Simulation summary

Calculations on Y2Ti3MnAl4C2 (Fmmm) with DFT-PBEsol (remark: not the ground state) yield a cell volume per atom of 16 Å3/atom.
Calculations on wurtzite GaN (P63mc) (+2% biaxial strain in the (10-10) plane) with hybrid DFT (HSE06) yield a cell volume per atom of 12 Å3/atom. Measurements on unstrained GaN (P63mc) find a volume of 11.52 Å³/atom (diffraction).
Calculations on RbSr2O6I (R-3) with SevenNet-l3i5 (machine-learned potential) yield a cell volume per atom of 17 Å3/atom.
With hybrid DFT (HSE06), we obtain for Ti3Ir2PtAl3 (P-62m) a cell volume per atom of 15 Å3/atom.
With DFT (r2SCAN), we obtain for VNbRh6 (P4/mmm) a cell volume per atom of 14 Å3/atom.
Calculations on TaWMo2As4 (Pmm2) with DFT (r2SCAN) yield a cell volume per atom of 16 Å3/atom.
With DFT-PBEsol, we obtain for MoRh (P2/m) a cell volume per atom of 14 Å3/atom.
With PET-OMAD-S (machine-learned potential), we obtain for RhPdCuAl (F-43m) a cell volume per atom of 13 Å3/atom.